With HSE12s, we obtain for rhombohedral CuGeSbTe (space group R3m) (lattice fixed to that of CuGeAsTe) a calculated bandgap energy of 0.00 eV.

With HSE, we obtain for In2Ga2P3Sb (space group Cmm2) a calculated bandgap energy of 0.75 eV.

With HSE, we obtain for rhombohedral SrAg (space group R-3m) a calculated bandgap energy of 0.00 eV.

Calculations on monoclinic potassium aurate(III) (KAuO2) (space group C2/m) with RS-DDH yield a calculated bandgap energy of 3.77 eV.

With N12-SX, we obtain for tetragonal MgAg2SiSe4 (space group I-42m) ([001] axis strained uniaxially by -3%) a calculated bandgap energy of 1.90 eV.

With r²SCAN, we obtain for trigonal CsScGeBr6 (space group P312) a calculated bandgap energy of 3.04 eV.

Calculations on alpha-dilithium oxide ([001] axis strained uniaxially by -1%) with DD-RSH-CAM (remark: doubtful: differences from other cells or methods may come from unequal k-meshes, smearings or other settings) yield a calculated bandgap energy of 8.86 eV. Measurements on unstrained Li2O (Fm-3m) find a band gap of 8.0 eV.

With rMS-RPBEl, we obtain for trigonal Ta4W5 (space group P-3m1) a calculated bandgap energy of 0.00 eV.

With HSE, we obtain for tetragonal Zn2Sc2Zr (space group I4/mmm) (lattice fixed to that of Mg2Sc2Zr) a calculated bandgap energy of 0.00 eV.

Calculations on monoclinic MgCd3S3Se (space group Cm) with r2SCAN+D4 yield a calculated bandgap energy of 1.73 eV.

With HSE06+D3, we obtain for triclinic AsCl2Br (space group P1) (P = 4 GPa) a calculated bandgap energy of 2.66 eV.

With HSE, we obtain for orthorhombic BaAg3Sn (space group Fmm2) a calculated bandgap energy of 0.00 eV.

With HSE12, we obtain for ε-iron monosilicide (+3% equibiaxial strain in (001), other strain components zero) (remark: doubtful: the k-points may have missed a band edge, or a crossing of bands) a calculated bandgap energy of 1.95 eV. Experiment gives unstrained FeSi (B20, P213) a band gap of 0.06 eV (approximate value).

With evGW0@r2SCAN, we obtain for rhombohedral platinum disulphide (PtS2) (space group R-3m) a calculated bandgap energy of 1.32 eV. As measured, PtS2 (P-3m1) has a band gap of 0.95 eV.

With HSE, we obtain for CaAgZnSi2 (space group I-4m2) a calculated bandgap energy of 0.00 eV.

Calculations on orthorhombic GaAl2P3 (space group Imm2) with PBE0 yield a calculated bandgap energy of 2.93 eV.